Relaxed structures from a DFT study of Ru on Si's site in Si2CN4 (Aea2)

They can include metastable forms and reference structures, such as a clean host or a free molecule. Learned potentials proposed many of the starting structures, and made any amorphous part.

A periodic cell (C12N48RuSi23, charge +4), relaxed in HSE06 with forces of up to 0.21 eV/Å left:
84
Lattice="10.9346 0 0 5.4673 -6.963 -7.2743 5.4673 6.963 -7.2743" pbc="T T T"
C 16.452 -0.007 -14.327
N 13.505 1.152 -12
N 19.38 -1.153 -11.865
C 13.662 -0.037 -11.929
C 19.167 0.028 -11.899
N 18.964 1.211 -11.89
N 13.802 -1.221 -11.834
Si 7.744 -4.179 -9.736
Si 13.142 -4.168 -9.703
Si 10.428 -2.814 -9.709
Si 15.831 -2.755 -9.73
Si 11.482 2.806 -9.698
Si 16.967 2.811 -9.718
Si 8.747 4.142 -9.681
Si 14.225 4.141 -9.698
N 16.673 1.165 -9.489
N 10.711 -1.179 -9.381
C 10.97 -0.009 -9.43
C 16.456 -0.006 -9.447
N 11.227 1.161 -9.411
N 16.24 -1.188 -9.343
N 17.127 -3.739 -8.987
N 8.916 -3.202 -8.961
N 11.647 -3.759 -8.947
N 14.377 -3.213 -8.949
N 7.513 3.213 -8.942
N 12.975 3.224 -8.949
N 10.254 3.742 -8.948
N 15.716 3.71 -8.946
N 16.058 -5.876 -7.321
Ru 5.932 -4.27 -7.26
Si 11.503 -4.145 -7.278
Si 8.797 -2.77 -7.309
Si 14.167 -2.75 -7.309
Si 7.686 2.807 -7.284
Si 13.123 2.86 -7.273
Si 15.879 3.997 -7.276
Si 10.389 4.142 -7.278
C 16.222 6.831 -7.159
N 13.83 -1.136 -7.06
C 13.629 0.046 -7.066
N 8.103 1.189 -7.055
N 11.265 -5.805 -7.021
N 8.42 -1.184 -6.979
C 8.259 0.007 -7.044
N 13.424 1.221 -7.024
N 5.36 5.669 -7.03
N 10.705 5.789 -7.033
N 7.538 -3.746 -6.532
N 12.997 -3.725 -6.524
N 10.243 -3.241 -6.527
N 15.689 -3.07 -6.49
N 6.173 3.102 -6.518
N 11.63 3.232 -6.511
N 8.888 3.781 -6.523
N 14.367 3.777 -6.521
Si 13.149 -4.114 -4.853
Si 10.404 -2.819 -4.861
Si 14.231 4.168 -4.851
Si 7.699 -4.181 -4.817
Si 4.95 -2.79 -4.774
Si 6.012 2.792 -4.837
Si 11.485 2.832 -4.84
Si 8.731 4.124 -4.847
N 10.732 -1.17 -4.667
C 5.486 -0.003 -4.553
C 10.955 0.008 -4.643
N 11.177 1.188 -4.572
N 5.376 -1.199 -4.514
N 5.598 1.186 -4.532
N 6.157 -3.833 -4.121
N 11.64 -3.749 -4.106
N 3.432 -3.167 -4.082
N 8.898 -3.195 -4.097
N 7.529 3.143 -4.099
N 13.008 3.197 -4.104
N 4.808 3.793 -4.105
N 10.254 3.789 -4.102
C 8.207 -0.017 -2.168
N 7.943 1.15 -2.153
N 3.014 -1.162 -2.141
N 8.482 -1.185 -2.12
C 2.733 -0.005 -2.138
N 2.435 1.165 -2.062

A periodic cell (C12N48RuSi23, charge -4, net moment 2 μB), relaxed in HSE06:
84
Lattice="10.9346 0 0 5.4673 -6.963 -7.2743 5.4673 6.963 -7.2743" pbc="T T T"
C 16.385 -0.001 -14.303
C 13.526 0.112 -12.003
N 13.461 1.308 -12.003
N 13.586 -1.09 -11.949
C 19.171 -0.009 -11.862
N 19.375 -1.185 -11.844
N 18.965 1.174 -11.82
N 15.646 -2.934 -11.418
Si 13.132 -4.147 -9.696
Si 10.446 -2.842 -9.705
Si 11.46 2.832 -9.675
Si 16.919 2.769 -9.652
Si 7.636 -4.227 -9.607
Si 15.876 -2.964 -9.638
N 10.961 -1.217 -9.55
Si 8.726 4.145 -9.631
Si 14.189 4.112 -9.641
N 16.109 -1.196 -9.476
C 11.022 -0.022 -9.537
N 11.091 1.178 -9.488
C 16.368 -0.039 -9.436
N 16.621 1.15 -9.344
N 8.966 -3.142 -8.953
N 11.619 -3.84 -8.927
N 14.268 -3.166 -8.933
N 7.495 3.173 -8.916
N 12.953 3.168 -8.877
N 10.233 3.734 -8.871
N 15.701 3.747 -8.911
Ru 6.123 -4 -7.91
N 6.316 -6.098 -7.347
Si 8.8 -2.722 -7.302
Si 11.461 -4.149 -7.236
Si 14.175 -2.814 -7.246
N 8.773 -1 -7.227
Si 13.06 2.817 -7.164
Si 7.655 2.862 -7.24
Si 10.415 4.109 -7.179
Si 15.844 4.173 -7.237
C 5.753 6.812 -7.164
N 13.534 -1.217 -7.096
C 13.504 -0.021 -7.059
C 8.391 0.121 -7.089
N 10.79 5.775 -7.065
N 13.463 1.178 -6.986
N 11.05 -5.771 -6.949
N 8.036 1.256 -6.91
N 16.054 5.768 -6.906
N 12.974 -3.834 -6.487
N 7.541 -3.381 -6.452
N 10.3 -3.141 -6.487
N 15.62 -3.024 -6.461
N 6.139 3.177 -6.512
N 14.347 3.739 -6.494
N 8.838 3.871 -6.516
N 11.602 3.202 -6.374
Si 7.622 -3.987 -4.916
N 10.938 1.161 -4.874
Si 13.134 -4.157 -4.809
Si 4.881 -2.792 -4.843
Si 10.406 -2.817 -4.798
Si 6.019 2.816 -4.848
Si 14.222 4.12 -4.827
Si 8.678 4.274 -4.843
C 10.867 -0.011 -4.674
N 5.715 1.174 -4.61
N 10.795 -1.206 -4.471
C 5.443 0.008 -4.529
Si 11.402 2.81 -4.468
N 5.182 -1.152 -4.394
N 11.608 -3.824 -4.059
N 6.138 -3.708 -4.056
N 7.512 3.216 -4.092
N 13.052 3.202 -4.056
N 4.815 3.768 -4.101
N 3.398 -3.206 -4.02
N 8.895 -3.182 -4.034
N 11.24 2.428 -2.619
N 2.981 1.17 -2.412
C 2.921 -0.009 -2.244
C 8.178 -0.028 -2.19
N 7.995 1.154 -2.237
N 2.893 -1.209 -2.059
N 8.331 -1.216 -2.105

A periodic cell (C12N48RuSi23, charge -2, net moment 2 μB), relaxed in HSE06 with forces of up to 0.27 eV/Å left:
84
Lattice="10.9346 0 0 5.4673 -6.963 -7.2743 5.4673 6.963 -7.2743" pbc="T T T"
C 16.354 0.043 -14.357
C 10.86 -0.227 -13.772
N 10.795 0.858 -13.286
N 13.774 -1.159 -11.944
N 19.341 -1.19 -11.925
C 19.107 -0.013 -11.917
N 18.83 1.15 -11.852
C 13.654 0.032 -11.82
N 13.54 1.211 -11.635
Si 7.669 -4.115 -9.722
Si 13.159 -4.129 -9.721
Si 10.427 -2.799 -9.727
Si 15.873 -2.801 -9.714
Si 16.964 2.828 -9.723
Si 11.49 2.862 -9.743
Si 8.745 4.142 -9.709
Si 14.24 4.155 -9.71
N 10.759 -1.149 -9.512
N 16.081 -1.126 -9.48
C 10.942 0.037 -9.527
C 16.369 0.031 -9.496
N 11.118 1.222 -9.485
N 16.647 1.198 -9.464
N 17.12 -3.708 -9.086
N 11.653 -3.75 -8.969
N 8.938 -3.2 -8.978
N 14.361 -3.179 -8.972
N 7.535 3.174 -8.952
N 12.994 3.216 -8.965
N 15.736 3.749 -8.957
N 10.266 3.804 -8.957
Ru 5.848 -4.574 -7.278
Si 11.483 -4.106 -7.29
Si 8.75 -2.898 -7.28
Si 14.186 -2.777 -7.29
Si 7.705 2.761 -7.29
Si 13.145 2.84 -7.295
Si 15.934 4.09 -7.28
Si 10.403 4.171 -7.289
N 13.527 -1.189 -7.193
N 11.037 -5.732 -7.07
N 8.308 -1.249 -7.063
C 8.23 -0.057 -7.088
C 13.515 0.007 -7.139
N 8.162 1.148 -7.066
N 10.73 5.816 -7.05
N 13.477 1.208 -7.039
N 5.523 5.636 -7.024
N 10.33 -3.074 -6.553
N 14.395 3.761 -6.553
N 7.734 -3.975 -6.525
N 13.004 -3.823 -6.547
N 15.643 -2.939 -6.521
N 6.173 3.031 -6.546
N 11.644 3.242 -6.536
N 8.891 3.78 -6.548
Si 13.155 -4.156 -4.87
Si 7.709 -4.147 -4.873
Si 4.931 -2.793 -4.883
Si 10.434 -2.767 -4.865
Si 6.03 2.788 -4.853
Si 11.482 2.879 -4.855
Si 14.243 4.139 -4.888
Si 8.735 4.188 -4.881
N 10.787 -1.131 -4.573
C 10.931 0.058 -4.629
N 11.063 1.25 -4.637
C 5.445 0.01 -4.49
N 5.678 1.191 -4.465
N 5.205 -1.157 -4.438
N 13.032 3.173 -4.155
N 6.205 -3.695 -4.117
N 11.653 -3.736 -4.115
N 3.446 -3.244 -4.084
N 8.932 -3.143 -4.105
N 7.543 3.187 -4.125
N 4.823 3.795 -4.133
N 10.255 3.862 -4.146
N 2.897 -1.191 -2.212
C 2.717 0 -2.233
C 8.235 0.01 -2.191
N 2.537 1.184 -2.217
N 8.019 1.188 -2.195
N 8.445 -1.17 -2.138

A periodic cell (C12N48RuSi23, net moment 2 μB), relaxed in HSE06 with forces of up to 0.13 eV/Å left:
84
Lattice="10.9346 0 0 5.4673 -6.963 -7.2743 5.4673 6.963 -7.2743" pbc="T T T"
C 16.428 0.01 -14.324
N 13.474 1.206 -11.977
N 19.279 -1.22 -11.892
C 13.675 0.026 -11.916
C 19.149 -0.026 -11.89
N 13.864 -1.154 -11.814
N 19.015 1.165 -11.836
Si 13.15 -4.168 -9.714
Si 7.712 -4.144 -9.682
Si 10.446 -2.812 -9.713
Si 15.866 -2.796 -9.688
Si 11.485 2.823 -9.706
Si 16.982 2.81 -9.693
Si 14.234 4.132 -9.676
Si 8.766 4.169 -9.694
N 10.824 -1.183 -9.475
C 10.963 0.007 -9.494
N 11.099 1.197 -9.466
N 16.148 -1.161 -9.389
C 16.427 0.003 -9.433
N 16.704 1.168 -9.422
N 17.129 -3.738 -9.001
N 8.937 -3.171 -8.959
N 11.65 -3.782 -8.949
N 14.374 -3.233 -8.948
N 7.54 3.236 -8.934
N 12.995 3.171 -8.947
N 15.735 3.724 -8.936
N 10.276 3.795 -8.943
N 15.693 -5.953 -7.406
Si 11.476 -4.143 -7.272
Si 8.79 -2.757 -7.291
Si 14.187 -2.844 -7.282
Si 13.142 2.784 -7.273
Si 7.724 2.856 -7.267
Si 15.892 4.059 -7.262
Si 10.447 4.161 -7.266
Ru 5.946 -4.445 -7.248
C 15.982 6.817 -7.198
N 13.73 -1.232 -7.054
N 8.467 -1.117 -7.099
C 13.621 -0.04 -7.071
C 8.318 0.069 -7.079
N 11.033 -5.756 -7.021
N 13.5 1.153 -7.042
N 8.184 1.258 -7.013
N 5.353 5.676 -6.954
N 10.884 5.776 -7.03
N 12.995 -3.833 -6.519
N 7.582 -3.675 -6.516
N 10.294 -3.137 -6.52
N 15.683 -3.138 -6.495
N 6.194 3.125 -6.525
N 11.639 3.164 -6.509
N 14.377 3.719 -6.518
N 8.915 3.862 -6.523
Si 7.711 -4.096 -4.863
Si 14.224 4.117 -4.852
Si 13.171 -4.169 -4.841
Si 4.951 -2.799 -4.835
Si 10.447 -2.81 -4.836
Si 6.034 2.812 -4.848
Si 11.484 2.815 -4.827
Si 8.76 4.184 -4.84
N 10.824 -1.186 -4.554
C 5.485 0.007 -4.586
C 10.953 0.006 -4.58
N 5.638 1.195 -4.572
N 11.078 1.198 -4.551
N 5.328 -1.181 -4.543
N 6.182 -3.773 -4.111
N 11.655 -3.798 -4.094
N 3.441 -3.181 -4.084
N 8.933 -3.176 -4.077
N 13.027 3.124 -4.096
N 7.542 3.199 -4.108
N 4.813 3.786 -4.111
N 10.279 3.819 -4.099
N 7.949 1.136 -2.287
N 2.973 -1.138 -2.203
C 8.205 -0.029 -2.211
N 8.452 -1.199 -2.094
C 2.725 0.025 -2.101
N 2.462 1.194 -1.941

A periodic cell (C12N48RuSi23, charge +2, net moment 2 μB), relaxed in HSE06 with forces of up to 0.22 eV/Å left:
84
Lattice="10.9346 0 0 5.4673 -6.963 -7.2743 5.4673 6.963 -7.2743" pbc="T T T"
C 21.737 -0.136 -14.378
C 16.414 -0.01 -14.308
N 13.459 1.173 -11.997
N 19.261 -1.181 -11.878
C 13.658 -0.011 -11.938
C 19.146 0.015 -11.889
N 19.035 1.209 -11.855
N 13.841 -1.188 -11.848
Si 7.752 -4.172 -9.742
Si 13.149 -4.183 -9.709
Si 10.451 -2.795 -9.71
Si 15.817 -2.722 -9.748
Si 11.467 2.817 -9.679
Si 16.975 2.826 -9.716
Si 14.221 4.136 -9.683
Si 8.746 4.165 -9.68
N 16.687 1.181 -9.479
N 10.761 -1.176 -9.389
N 16.109 -1.136 -9.357
C 10.935 0.01 -9.439
C 16.403 0.028 -9.45
N 11.105 1.195 -9.435
N 11.655 -3.771 -8.951
N 17.152 -3.633 -9.014
N 8.935 -3.215 -8.967
N 14.397 -3.248 -8.932
N 7.529 3.206 -8.937
N 12.986 3.184 -8.95
N 15.729 3.726 -8.944
N 10.261 3.805 -8.947
Ru 5.902 -4.224 -7.324
Si 11.474 -4.17 -7.285
Si 8.793 -2.794 -7.318
Si 14.117 -2.785 -7.302
Si 7.711 2.794 -7.276
Si 13.139 2.825 -7.275
Si 15.887 4.005 -7.272
Si 10.422 4.149 -7.266
N 16.125 -5.882 -7.181
N 13.769 -1.181 -7.053
C 8.207 -0.025 -7.064
C 13.659 0.017 -7.06
N 11.086 -5.782 -7.032
N 8.297 -1.226 -7.042
N 8.112 1.165 -7.043
N 13.548 1.203 -7.02
N 5.396 5.656 -6.989
N 10.8 5.766 -6.984
N 7.515 -3.766 -6.525
N 12.989 -3.798 -6.521
N 10.252 -3.2 -6.525
N 15.682 -3.087 -6.481
N 6.184 3.092 -6.521
N 11.632 3.165 -6.521
N 8.901 3.787 -6.525
N 14.371 3.777 -6.523
Si 10.415 -2.809 -4.852
Si 8.742 4.144 -4.858
Si 14.22 4.17 -4.853
Si 7.679 -4.15 -4.798
Si 13.158 -4.138 -4.84
Si 4.954 -2.755 -4.758
Si 6.016 2.823 -4.831
Si 11.481 2.804 -4.849
N 5.387 -1.163 -4.562
N 10.754 -1.173 -4.636
C 5.487 0.034 -4.558
C 10.923 0.012 -4.605
N 5.586 1.222 -4.505
N 11.088 1.199 -4.52
N 6.154 -3.789 -4.097
N 11.644 -3.762 -4.107
N 8.903 -3.19 -4.091
N 3.427 -3.139 -4.089
N 13.021 3.15 -4.119
N 7.536 3.174 -4.1
N 4.814 3.834 -4.114
N 10.272 3.813 -4.117
N 2.929 -1.148 -2.17
C 8.23 -0.023 -2.183
N 7.999 1.151 -2.195
N 8.471 -1.195 -2.115
C 2.671 0.012 -2.119
N 2.38 1.183 -1.998

A periodic cell (C12N48RuSi23, charge -3, net moment 3 μB), relaxed in HSE06:
84
Lattice="10.9346 0 0 5.4673 -6.963 -7.2743 5.4673 6.963 -7.2743" pbc="T T T"
C 16.386 0.039 -14.385
C 10.831 0.073 -14.021
N 10.334 0.886 -13.208
N 19.401 -1.175 -11.876
N 13.836 -1.149 -11.943
C 19.085 -0.019 -11.895
C 13.673 0.04 -11.847
N 18.67 1.107 -11.822
N 13.525 1.217 -11.684
Si 7.701 -4.18 -9.77
Si 13.193 -4.099 -9.725
Si 15.955 -2.867 -9.706
Si 10.423 -2.817 -9.729
Si 11.519 2.846 -9.736
Si 16.942 2.819 -9.719
Si 8.75 4.092 -9.723
Si 14.261 4.169 -9.708
N 10.754 -1.162 -9.525
N 16.345 -1.205 -9.474
C 10.958 0.021 -9.526
C 16.434 -0.011 -9.5
N 11.159 1.203 -9.462
N 16.515 1.192 -9.478
N 17.108 -3.938 -9.168
N 11.677 -3.738 -8.976
N 8.93 -3.224 -8.983
N 14.396 -3.137 -8.989
N 7.541 3.118 -8.967
N 13.022 3.215 -8.964
N 10.274 3.772 -8.964
N 15.763 3.808 -8.958
Ru 5.757 -4.976 -7.354
Si 11.509 -4.097 -7.298
Si 8.73 -2.911 -7.283
Si 14.263 -2.794 -7.281
Si 7.702 2.778 -7.289
Si 13.197 2.853 -7.291
Si 10.427 4.161 -7.302
Si 15.983 4.268 -7.278
N 13.623 -1.18 -7.185
N 11.07 -5.735 -7.107
N 8.367 -1.23 -7.108
C 8.239 -0.043 -7.089
C 13.588 0.014 -7.126
N 10.763 5.811 -7.077
N 8.125 1.158 -7.025
N 13.532 1.216 -7.026
N 5.547 5.782 -7.012
N 10.328 -3.096 -6.562
N 6.189 3.124 -6.557
N 11.673 3.239 -6.552
N 8.918 3.78 -6.557
N 14.424 3.819 -6.578
N 7.675 -3.921 -6.523
N 13.026 -3.81 -6.549
N 15.717 -2.982 -6.533
Si 13.152 -4.19 -4.873
Si 7.705 -4.124 -4.891
Si 4.947 -2.824 -4.904
Si 10.434 -2.775 -4.873
Si 6.052 2.798 -4.882
Si 11.516 2.884 -4.867
Si 8.764 4.191 -4.888
Si 14.281 4.163 -4.911
C 10.951 0.057 -4.663
N 11.115 1.243 -4.676
N 10.777 -1.129 -4.612
N 5.751 1.161 -4.59
C 5.465 -0.009 -4.54
N 5.181 -1.166 -4.429
N 13.067 3.189 -4.189
N 10.283 3.858 -4.155
N 6.217 -3.698 -4.102
N 11.656 -3.725 -4.113
N 3.465 -3.299 -4.091
N 8.938 -3.146 -4.103
N 7.561 3.203 -4.132
N 4.834 3.759 -4.126
N 2.737 1.144 -2.384
C 2.798 -0.049 -2.309
N 2.876 -1.247 -2.209
N 8.4 -1.157 -2.174
C 8.241 0.031 -2.21
N 8.06 1.217 -2.21

A periodic cell (C12N48RuSi23, charge +3, net moment 1 μB), relaxed in DD-RSH-CAM:
84
Lattice="10.9346 0 0 5.4673 -6.963 -7.2743 5.4673 6.963 -7.2743" pbc="T T T"
C 21.745 -0.142 -14.388
C 16.421 -0.013 -14.347
C 13.669 -0.013 -11.977
N 13.483 1.168 -12.036
N 13.841 -1.184 -11.897
N 19.317 -1.17 -11.912
C 19.153 0.013 -11.917
N 18.995 1.194 -11.89
Si 7.756 -4.184 -9.74
Si 13.136 -4.067 -9.701
Si 10.431 -2.798 -9.709
Si 15.84 -2.716 -9.747
Si 11.462 2.797 -9.669
Si 16.986 2.825 -9.712
Si 14.242 4.044 -9.681
Si 8.747 4.154 -9.674
C 10.961 -0.008 -9.457
C 16.4 0.036 -9.481
N 11.202 1.158 -9.452
N 16.652 1.19 -9.502
N 10.727 -1.177 -9.415
N 16.136 -1.128 -9.406
N 17.155 -3.645 -9
N 11.659 -3.755 -8.933
N 8.939 -3.237 -8.948
N 14.416 -3.246 -8.917
N 7.523 3.213 -8.925
N 12.966 3.235 -8.921
N 15.73 3.73 -8.93
N 10.25 3.761 -8.931
Ru 5.929 -4.232 -7.318
Si 11.488 -4.171 -7.262
Si 8.814 -2.785 -7.313
Si 14.143 -2.772 -7.277
Si 7.702 2.781 -7.273
Si 10.41 4.142 -7.262
N 16.152 -5.898 -7.232
Si 13.13 2.827 -7.248
Si 15.893 4.005 -7.248
N 11.191 -5.806 -7.079
N 13.867 -1.158 -7.065
C 8.208 -0.033 -7.077
C 13.674 0.022 -7.084
N 8.065 1.142 -7.081
N 13.486 1.19 -7.067
N 8.344 -1.224 -7.028
N 5.362 5.657 -6.998
N 10.73 5.782 -7.045
N 12.991 -3.762 -6.508
N 7.518 -3.742 -6.505
N 10.252 -3.226 -6.506
N 15.695 -3.122 -6.463
N 6.19 3.1 -6.503
N 11.637 3.202 -6.501
N 8.907 3.744 -6.515
N 14.38 3.748 -6.51
Si 8.741 4.147 -4.868
Si 7.686 -4.168 -4.782
Si 13.167 -4.14 -4.834
Si 10.428 -2.804 -4.843
Si 6.013 2.806 -4.825
Si 11.476 2.815 -4.84
Si 14.217 4.167 -4.847
Si 4.965 -2.773 -4.743
N 5.397 -1.178 -4.573
N 10.69 -1.156 -4.62
C 5.52 0.01 -4.569
C 10.906 0.018 -4.624
N 11.098 1.194 -4.566
N 5.664 1.186 -4.506
N 6.174 -3.791 -4.076
N 11.664 -3.732 -4.091
N 3.448 -3.17 -4.073
N 8.918 -3.216 -4.073
N 7.529 3.196 -4.083
N 13.002 3.179 -4.101
N 4.797 3.785 -4.097
N 10.25 3.795 -4.102
N 2.958 -1.155 -2.187
C 2.692 -0.003 -2.155
C 8.215 -0.013 -2.176
N 7.981 1.158 -2.169
N 8.475 -1.182 -2.115
N 2.4 1.163 -2.06

A periodic cell (C12N48RuSi23, charge +1, net moment 1 μB), relaxed in DD-RSH-CAM with forces of up to 0.20 eV/Å left:
84
Lattice="10.9346 0 0 5.4673 -6.963 -7.2743 5.4673 6.963 -7.2743" pbc="T T T"
C 16.413 0.008 -14.341
N 13.869 -1.176 -11.878
N 19.337 -1.175 -11.921
C 13.669 -0.005 -11.924
C 19.157 0.004 -11.928
N 13.457 1.17 -11.939
N 18.983 1.183 -11.901
Si 7.739 -4.154 -9.709
Si 13.154 -4.169 -9.688
Si 10.444 -2.805 -9.699
Si 15.857 -2.786 -9.706
Si 11.472 2.819 -9.686
Si 16.968 2.801 -9.7
Si 14.225 4.141 -9.675
Si 8.737 4.151 -9.671
N 10.762 -1.169 -9.466
C 10.956 0.006 -9.489
C 16.429 -0.005 -9.483
N 11.151 1.181 -9.47
N 16.695 1.151 -9.493
N 16.161 -1.167 -9.426
N 17.151 -3.71 -8.976
N 11.66 -3.756 -8.932
N 8.941 -3.203 -8.943
N 14.398 -3.242 -8.92
N 7.512 3.215 -8.916
N 12.97 3.223 -8.934
N 15.714 3.688 -8.926
N 10.244 3.764 -8.93
Si 11.481 -4.148 -7.266
Si 8.781 -2.789 -7.29
Si 14.144 -2.769 -7.287
Si 7.708 2.803 -7.26
Si 13.128 2.831 -7.269
Si 15.887 3.993 -7.26
Si 10.415 4.159 -7.263
N 16.121 -5.923 -7.236
Ru 5.914 -4.265 -7.234
N 8.385 -1.183 -7.056
N 13.727 -1.164 -7.118
C 8.249 0.002 -7.082
C 13.61 0.022 -7.104
N 8.114 1.182 -7.066
N 13.486 1.202 -7.053
C 16.251 6.799 -7.129
N 11.123 -5.777 -7.041
N 5.365 5.633 -7.011
N 10.764 5.794 -7.049
N 7.555 -3.751 -6.507
N 12.985 -3.764 -6.504
N 10.255 -3.197 -6.506
N 15.664 -3.061 -6.471
N 6.19 3.103 -6.499
N 11.639 3.215 -6.501
N 14.38 3.736 -6.507
N 8.907 3.784 -6.506
Si 7.697 -4.146 -4.812
Si 13.153 -4.144 -4.837
Si 4.936 -2.773 -4.772
Si 10.423 -2.809 -4.837
Si 6.025 2.805 -4.819
Si 11.485 2.816 -4.838
Si 8.745 4.146 -4.839
Si 14.226 4.152 -4.845
N 10.756 -1.17 -4.625
C 5.481 0.013 -4.557
C 10.949 0.006 -4.632
N 11.142 1.183 -4.595
N 5.307 -1.166 -4.52
N 5.654 1.187 -4.545
N 6.169 -3.769 -4.095
N 11.649 -3.761 -4.085
N 3.436 -3.194 -4.061
N 8.92 -3.202 -4.07
N 7.526 3.198 -4.075
N 13.004 3.192 -4.09
N 4.801 3.779 -4.092
N 10.255 3.772 -4.086
N 2.947 -1.163 -2.187
C 2.728 0.003 -2.175
C 8.245 -0.012 -2.203
N 7.993 1.151 -2.221
N 8.504 -1.175 -2.14
N 2.491 1.176 -2.107

A periodic cell (C12N48RuSi23), relaxed in DD-RSH-CAM with forces of up to 0.15 eV/Å left:
84
Lattice="10.9346 0 0 5.4673 -6.963 -7.2743 5.4673 6.963 -7.2743" pbc="T T T"
C 10.797 -0.204 -14.31
C 16.405 0.009 -14.348
N 13.841 -1.167 -11.913
N 19.37 -1.166 -11.941
C 13.659 0.011 -11.899
C 19.162 0.009 -11.933
N 18.953 1.181 -11.885
N 13.471 1.187 -11.844
Si 13.166 -4.165 -9.695
Si 7.712 -4.127 -9.711
Si 10.45 -2.811 -9.704
Si 15.867 -2.788 -9.712
Si 11.474 2.826 -9.693
Si 16.974 2.802 -9.707
Si 14.23 4.135 -9.675
Si 8.74 4.16 -9.673
N 10.771 -1.168 -9.488
N 16.073 -1.135 -9.468
C 10.956 0.009 -9.501
C 16.4 0.008 -9.501
N 11.14 1.187 -9.471
N 16.722 1.153 -9.491
N 17.158 -3.662 -9.023
N 11.672 -3.757 -8.934
N 8.959 -3.221 -8.949
N 14.398 -3.241 -8.919
N 7.517 3.216 -8.922
N 12.973 3.219 -8.931
N 15.717 3.677 -8.93
N 10.25 3.772 -8.928
Ru 5.859 -4.294 -7.257
Si 11.478 -4.142 -7.266
Si 8.755 -2.841 -7.284
Si 14.152 -2.775 -7.279
Si 7.716 2.778 -7.273
Si 13.137 2.83 -7.266
Si 15.911 3.991 -7.263
Si 10.411 4.157 -7.261
N 11.114 -5.776 -7.059
N 8.379 -1.206 -7.09
N 13.668 -1.172 -7.147
C 8.267 -0.021 -7.11
C 13.582 0.014 -7.119
N 8.163 1.166 -7.092
N 13.484 1.198 -7.052
N 16.082 -5.98 -7.015
N 5.458 5.583 -6.996
N 10.758 5.794 -7.048
N 7.577 -3.792 -6.495
N 12.981 -3.772 -6.508
N 10.264 -3.182 -6.513
N 15.651 -3.014 -6.463
N 6.196 3.055 -6.507
N 11.644 3.219 -6.507
N 14.393 3.734 -6.513
N 8.903 3.772 -6.518
Si 8.742 4.163 -4.857
Si 14.238 4.15 -4.855
Si 7.693 -4.129 -4.829
Si 13.156 -4.139 -4.84
Si 4.938 -2.769 -4.786
Si 10.421 -2.801 -4.844
Si 6.034 2.798 -4.821
Si 11.484 2.839 -4.836
N 10.761 -1.157 -4.624
C 10.948 0.02 -4.639
N 11.135 1.198 -4.612
N 5.281 -1.157 -4.462
C 5.483 0.014 -4.509
N 5.683 1.185 -4.498
N 6.174 -3.749 -4.087
N 11.652 -3.747 -4.089
N 3.435 -3.193 -4.06
N 8.923 -3.186 -4.07
N 7.535 3.206 -4.083
N 13.014 3.197 -4.108
N 4.81 3.775 -4.099
N 10.248 3.8 -4.105
N 2.95 -1.154 -2.191
C 2.715 0.013 -2.187
C 8.251 -0.015 -2.198
N 8.011 1.151 -2.227
N 8.495 -1.181 -2.128
N 2.466 1.181 -2.133

A periodic cell (C12N48RuSi23, charge -1, net moment 1 μB), relaxed in DD-RSH-CAM with forces of up to 0.18 eV/Å left:
84
Lattice="10.9346 0 0 5.4673 -6.963 -7.2743 5.4673 6.963 -7.2743" pbc="T T T"
C 16.383 0.025 -14.358
C 10.872 -0.223 -13.883
N 10.93 0.894 -13.491
N 19.343 -1.182 -11.964
C 19.138 -0.006 -11.953
N 13.785 -1.162 -11.93
C 13.663 0.025 -11.877
N 18.916 1.164 -11.901
N 13.548 1.207 -11.773
Si 7.667 -4.086 -9.714
Si 13.16 -4.146 -9.702
Si 10.433 -2.806 -9.719
Si 15.863 -2.771 -9.72
Si 11.466 2.843 -9.708
Si 16.961 2.828 -9.709
Si 14.217 4.142 -9.687
Si 8.737 4.186 -9.693
N 10.77 -1.158 -9.523
N 16.019 -1.094 -9.532
C 10.94 0.023 -9.526
C 16.367 0.042 -9.522
N 11.107 1.202 -9.482
N 16.713 1.184 -9.471
N 17.145 -3.604 -9.052
N 8.947 -3.208 -8.959
N 11.659 -3.748 -8.949
N 14.382 -3.219 -8.94
N 7.51 3.246 -8.935
N 12.965 3.217 -8.941
N 15.704 3.709 -8.94
N 10.241 3.793 -8.94
Ru 5.926 -4.462 -7.274
Si 11.479 -4.123 -7.278
Si 8.754 -2.842 -7.282
Si 14.204 -2.813 -7.275
Si 7.694 2.795 -7.286
Si 13.112 2.811 -7.28
Si 15.889 4.032 -7.266
Si 10.393 4.169 -7.273
N 11.107 -5.763 -7.079
N 8.417 -1.187 -7.098
N 13.751 -1.189 -7.106
C 8.267 -0.009 -7.124
C 13.579 -0.014 -7.114
N 8.132 1.178 -7.109
N 13.39 1.163 -7.085
N 5.364 5.606 -7.01
N 10.725 5.811 -7.049
N 7.621 -3.808 -6.491
N 12.982 -3.779 -6.521
N 10.281 -3.157 -6.521
N 15.67 -3.111 -6.489
N 6.174 3.057 -6.522
N 11.623 3.231 -6.516
N 14.375 3.688 -6.521
N 8.885 3.784 -6.527
Si 13.157 -4.146 -4.853
Si 10.425 -2.788 -4.85
Si 14.226 4.133 -4.875
Si 8.722 4.178 -4.864
Si 7.7 -4.129 -4.839
Si 4.942 -2.812 -4.846
Si 6.02 2.786 -4.837
Si 11.467 2.857 -4.842
N 10.77 -1.144 -4.627
C 5.465 -0.001 -4.555
C 10.934 0.037 -4.646
N 11.097 1.218 -4.622
N 5.257 -1.169 -4.545
N 5.666 1.175 -4.505
N 6.194 -3.722 -4.082
N 11.654 -3.739 -4.096
N 3.437 -3.206 -4.069
N 8.929 -3.168 -4.079
N 7.524 3.196 -4.098
N 13.008 3.182 -4.131
N 4.8 3.771 -4.115
N 10.234 3.825 -4.127
N 8.438 -1.174 -2.167
N 2.936 -1.124 -2.23
C 2.682 0.042 -2.191
C 8.226 -0.003 -2.207
N 8.018 1.171 -2.204
N 2.413 1.206 -2.102
